1. AlGa3N4 (space group Pm, #6), +1.2% strain applied along the [010] axis: vdW-DF-C09 electron band mass 0.21 m_e
2. NbW3S8 (space group P-6m2): GFN1-xTB (tight binding) lowest ω_opt(Γ) (< 0 if imaginary) 12.89 cm-1
3. CaSrTi2O6 (space group Amm2), on the lattice of CaSrZr2O6: DFT-PBE computed smallest direct gap 2.901 eV
4. cubic PbZrO3 (space group Pm-3m): HSE03 computed band-gap energy 3.29 eV
5. Rb2Mn2Sb2O7 (space group Imm2): DFT-r2SCAN largest atomic spin magnetic moment 3.740 μB
6. B2 nickel monoaluminide (space group Pm-3m, #221): DFT-PBEsol density of states N(E) averaged over approximately EF ± 0.2 eV 0.413 states/eV per atom, mean magnitude of the group velocity on the Fermi surface 7.026 10⁵ m/s, shear modulus (VRH average) 77.89 GPa, VRH Young's modulus 203.3 GPa, elastic stiffness c11 223.1 GPa, elastic stiffness c12 149.4 GPa [experiment: shear modulus = 71.5 GPa (B2, 298 K), Young's modulus = 206 GPa (B2), C11 = 204.6 GPa (single crystal), C12 = 135.4 GPa (single crystal)]
7. InSe (space group I4/mcm), -1% uniaxial strain along [001]: DFT-r2SCAN total energy per atom referenced to zero strain 0.602 meV/atom, tension-positive uniaxial stress -0.677 GPa
8. ilmenite-type lithium metatantalate (space group R-3, #148): revTPSS computed band-gap energy 4.48 eV [experiment: LiTaO3 (R3c): band gap = 4.64 eV (optical absorption edge)]
9. NbTiPb2O6 (space group Amm2, #38): DFT-r2SCAN density of states N(E) averaged over approximately EF ± 0.2 eV 0.273 states/eV per atom
10. rock-salt stannous selenide: DFT (LDA) volume per atom 25.6 Å³/atom [experiment: volume = 27.27 Å³/atom (diffraction)]
11. AgRbO (space group I4/mmm, #139): HSE06@PBE computed band-gap energy 2.98 eV
12. SrCaO4 (space group I422, #97): optB86b-vdW lowest ω_opt(Γ) (< 0 if imaginary) 169.6 cm-1
13. Pt2Ni2GeSi3 (space group Pm, #6), in the Ir2Pt2GeSi3 lattice: DFT-PBE computed band-gap energy 0.00 eV
14. Pt2VSe4Te2 (space group C2/m, #12): DFT (LDA) ΔEf -0.33 eV per atom
15. ZrHf3Se8 (space group Cmmm, #65): DFT-PBEsol computed band-gap energy 0.00 eV
16. rock-salt RbBr (space group Fm-3m): DFT-r2SCAN density 3.303 g/cm3, mean nearest-neighbour (NN) spacing 3.464 Å, cell length a 6.928 Å, average Rb-site bond length (6 nearest neighbors) 3.464 Å [experiment: density = 3.35 g/cm³ (face-centred cubic), a = 6.85 Å (rock-salt, 298 K)]
17. K5AgS3 (space group P-62m), -1.5% biaxial strain in the (0001) plane: DFT-PBEsol strain perpendicular to the (0001) plane 0.027 %
18. calcium wolframate (space group I41/a, #88), (001) biaxial strain, ε = -1%: TASK computed smallest direct gap 4.941 eV
19. Ti2NiMgO6 (space group R3, #146), (0001) biaxial strain, ε = -1%: rigid-ion Morse (force field) volume per atom 10.3 Å³/atom
20. LiAuF6 (space group R-3): SevenNet-0 (machine-learned potential) volume per atom 13.4 Å³/atom
21. tungsten diarsenide (space group P6222, #180): SevenNet-0 (machine-learned potential) volume per atom 16.0 Å³/atom
22. BiSbSeTe2 (space group R3m, #160), (0001) biaxial strain, ε = +1.5%: PBE+D3(BJ) (remark: without LO-TO splitting) highest-frequency Γ mode without LO–TO splitting 165 cm-1
23. MgZnS2 (space group Cm): DFT-r2SCAN volume per atom 21.1 Å³/atom
24. TaTiBa2O6 (space group P4/mmm, #123): SevenNet-l3i5 (machine-learned potential) bulk modulus B0 153 GPa